Calculated properties

formula  symmetry  case  theory  remark  result  experiment
SnO2  No. 154  -  GGA-PBE  -  lowest optical phonon at the zone centre (negative if imaginary) 94.30 cm⁻¹; mean electronic relative permittivity 3.651; long-wavelength refractive index (mean over directions) 1.911  SnO2 (P42/mnm): refractive index = 1.997 (at 589 nm); SnO2 (rutile, P42/mnm): electronic permittivity = 3.92 (low temperature)
RuVO4  No. 14  on the lattice of RuNbO4  LAK  -  density of states within about 0.4 eV of the Fermi level 0.306 states/eV per atom; spin polarisation near the Fermi level -37.36 %; largest spin moment on one atom 1.600 μB  -
Ru2CoNiSi8  No. 8  -1% uniaxial strain along [010]  GGA-PBEsol  -  lattice constant a 12.47 Å; lattice constant b 3.726 Å; lattice constant c 7.018 Å; density 5.564 g/cm³; mean distance to the nearest neighbour 2.311 Å; shortest distance from Si to its first shell of neighbours 2.256 Å  -
In8TeS3Se4  No. 156  -  MACE-MPA-0+D3(BJ) (machine-learned potential)  -  formation energy -0.5 eV/atom  -
ZnTiMoO6  No. 8  -  RPBE  -  theoretical smallest direct gap 2.378 eV  -
NiSb2F12  No. 2  -  DFT-LDA  doubtful: it includes the strain energy of another functional's geometry  formation energy -2.3 eV/atom  -
MgLi2  No. 227  -  r²SCAN  -  formation energy 0.0 eV/atom  -
rutile GeO2  P42/mnm  at 15 GPa  r2SCAN+D3(BJ)-ATM  -  static dielectric constant 11  GeO2 (P42/mnm) at ambient pressure: static permittivity = 14.5 (single crystal, in the basal plane, infrared reflectance)
A-type Lu2O3  -  -0.75% biaxial strain in the (0001) plane  LAK  -  volume 13 Å³/atom  unstrained Lu2O3 (I213): volume = 13.94 Å³/atom (diffraction)
Al2BAs3  P3m1  -  DFT-LDA  doubtful: the gap is so narrow that the bands may be inverted  hole mass (harmonic mean over directions) 0.200 m_e  -
La2NiTiO6  No. 225  -  vdW-DF-C09  -  largest spin moment on one atom 1.520 μB  La2NiTiO6 (P21/c): ordered moment = 2.05 μB (for Ni, 1.5 K, neutron powder diffraction)
In2GaAlO6  No. 8  -  GGA-PBE  -  lattice constant a 12.62 Å; lattice constant b 3.238 Å; lattice constant c 6.030 Å; density 5.749 g/cm³; mean distance to the nearest neighbour 1.932 Å; β of the conventional cell 98.16 °  -
AlB2-type YB2  -  +1.6% biaxial strain in the (0001) plane  GGA-PBE  without LO-TO splitting  highest zone-center phonon 589 cm-1  -
MoSSe  No. 164  at 2 GPa  rev-vdW-DF2  -  volume 18 Å³/atom  -
CaHF  No. 216  -  PBE+rVV10L  -  theoretical band gap 4.6 eV  -
AlN  No. 187  -  GGA-PBE  doubtful: the gap is so narrow that the bands may be crossed or inverted  theoretical smallest direct gap 1.563 eV  AlN (F-43m): smallest direct gap = 5.93 eV (film, spectroscopic ellipsometry)